Ca2PdCuP2 in P-6m2
functional: OFR2
remark: doubtful
DOS near E$_F$ (about ±0.4 eV): 0.264 states/eV per atom

LaCu$_6$Si$_2$ in P4/mmm, No. 123
functional: PET-OMAD-S (machine-learned potential)
B$_0$: 120 GPa

Ag$_7$Cu in Cmmm, No. 65
functional: HSE
remark: doubtful: it includes the strain energy of another functional's geometry
formation energy from the elements: 0.03 eV/atom

SrIn$_6$Ga$_2$ in P4/mmm, No. 123, Ge-for-Ga substitution (GeGa), 1 out of 8
functional: GGA-PBEsol
substitution energy: 0.08 eV

C14 Be2W in P63/mmc, neutral H interstitial, 36-atom cell
functional: SOGGA
DOS near E$_F$ (about ±0.4 eV): 0.216 states/eV per atom

MgZn3Se2Te2 in P3m1
functional: r2SCAN+rVV10
theoretical max. energy gap near E$_F$: 1.270 eV
theoretical energy gap between occupied and unoccupied states: 1.270 eV

SrOsO$_3$ in C2/m, No. 12
functional: DFT-LDA
DOS near E$_F$ (about ±0.2 eV): 0.306 states/eV per atom

Ir$_4$Sb$_3$AsS$_4$ in R3, No. 146
functional: DFT-LDA
remark: doubtful: it includes the strain energy of another functional's geometry
formation energy from the elements: -0.62 eV/atom

β-ZnMoO$_4$
functional: HSE
theoretical band gap: 3.74 eV
measured: band gap = 3.17 eV (powder, diffuse reflectance)

Ta3NbV2C6 in P3m1
functional: r²SCAN
lattice constant a: 3.102 Å
cell parameter along the c axis: 15.04 Å

MgVGe in P4/nmm, neutral Ge interstitial, 24-atom cell
functional: GGA-PBEsol
DOS near E$_F$ (about ±0.4 eV): 0.390 states/eV per atom

CaSc$_4$Ga$_5$ in P4/mmm, No. 123
functional: HSE03
DOS near E$_F$ (about ±0.2 eV): 0.407 states/eV per atom

BaCaCdAsBi in Cmc21, (100) surface, 4.6 Å film
functional: r²SCAN
mean nearest-neighbour (NN) spacing: 2.807 Å
film thickness (nucleus to nucleus): 6.570 Å
shortest interatomic distance d$_{min}$: 2.597 Å

Ba$_3$YHf$_2$O$_9$ in P$\bar{3}$m1, No. 164, neutral Hf-site vacancy (VHf), periodic cell with 30 atoms
functional: DFT-LDA
DOS near E$_F$ (about ±0.4 eV): 0.985 states/eV per atom

Cd$_6$Se$_4$TeS in C222, No. 21
functional: HSE
remark: doubtful: it includes the strain energy of another functional's geometry
mixing enthalpy with respect to I$\bar{4}$m2 Cd$_3$Se$_2$Te and I$\bar{4}$m2 Cd$_3$Se$_2$S: 2.058 meV/atom

Ru$_2$RhAl$_3$ in P4/mmm, No. 123, neutral Al-site vacancy (VAl) (next to 8 Ru), periodic cell with 24 atoms
functional: GGA-PBEsol
DOS near E$_F$ (about ±0.4 eV): 0.758 states/eV per atom

LaPtAuGa$_2$ in P4/nmm, No. 129, (110) surface plane, 4.4 Å slab
functional: WC
remark: doubtful: it includes the strain energy of another functional's geometry
surface energy γ: 1.31 J/m2

Cd$_4$ZnSeTe$_4$ in I$\bar{4}$m2, No. 119, (100) surface plane, 6.7 Å slab
functional: r²SCAN
surface energy γ: 0.31 J/m2

pinchite (Hg$_5$O$_4$Cl$_2$), S-for-O substitution (SO), 1 out of 16
functional: SevenNet-l3i5 (machine-learned potential)
substitution energy: 0.44 eV

Ag$_3$BrI$_2$ in Imm2, No. 44, (010) surface plane, 20.2 Å slab
functional: MVS
theoretical E$_g$^dir: 2.483 eV

In$_4$Ga$_4$As$_7$Sb in Pm, No. 6, neutral Ga-site vacancy (VGa) (site 1 of 4), pure-element reservoirs, 32-atom supercell
functional: HSE
remark: doubtful: it includes the strain energy of another functional's geometry
energy of formation: 3.15 eV

Zr$_2$Ga in P6$_3$/mmc, No. 194, (11$\bar{2}$0) surface plane, 9.6 Å slab
functional: GGA-PBEsol
DOS near E$_F$ (about ±0.2 eV): 1.117 states/eV per atom

SnZnSeTe in P63mc, sheet, 1 layer
functional: r²SCAN
remark: doubtful
ionization energy: 6.30 eV

CaAg$_5$ in F$\bar{4}$3m, No. 216, neutral Ag-site vacancy (VAg) (16-fold site), periodic cell with 24 atoms
functional: HSE
remark: doubtful: a label or description may not fit the structure that was computed
DOS near E$_F$ (about ±0.4 eV): 0.286 states/eV per atom